Calculations on Li2B2Se5 (space group Cmcm) with r²SCAN+rVV10 yield an atomic volume of 22.6 Å³/atom. When Li2B2Se5 (C2/c) is measured, the volume is 18.25 Å³/atom (diffraction).